First-principles data

compound	symmetry	expt.	theory	result
spinel CuCr₂Te₄	-	density = 6.67 g/cm³ (spinel)	r²SCAN	ρ_calc 6.41 g/cc; energy relative to the most stable decomposition products -31 meV/atom; cohesive energy Ec 3.25 eV per atom; N(EF) 0.34 per eV per atom
MnP-type nickel monosilicide	Pnma	bulk modulus = 165 GPa (powder, 300 K, synchrotron X-ray diffraction in a diamond anvil cell)	r2SCAN, Reuss's bound at 300 K	bulk modulus (Reuss bound) at 300 K calculated with r²SCAN 171.0 GPa